According to DFT (PBEsol), vacancy-ordered double perovskite cesium chloroplatinate (space group Fm$\bar{3}$m, No. 225) (-0.8% uniaxial strain along [110]) has a lowest optical-branch frequency at the BZ center (negative for an imaginary mode) of 49.08 1/cm, a mean clamped-ion dielectric constant of 3.258 and a long-wavelength index of refraction (isotropic average) of 1.805. As measured, Cs2PtCl6 (Fm-3m) has a refractive index of 1.757 (on a powder).
At the DFT (PBEsol) level, intermetallic TaNiGa (space group P$\bar{6}$2m, No. 189) shows an atomic volume of 14 A^3/atom.
According to GW (G₀W₀@r2SCAN), Ba1 Cl2 Hg1 O2 Pb1 (space group Cm, No. 8) (on the lattice of BaPbHgO2Br2) has a calculated band gap of 4.3 eV.
At the DFT (PBEsol) level, intermetallic Co$_5$Cu$_3$ (space group Pmm2, No. 25) shows an electronic DOS in a window of about ±0.2 eV centered on the Fermi energy of 0.999 states/eV per atom, a spin polarization near E$_F$ of -65.90 % and a maximum spin magnetic moment on a single atom of 1.610 μB.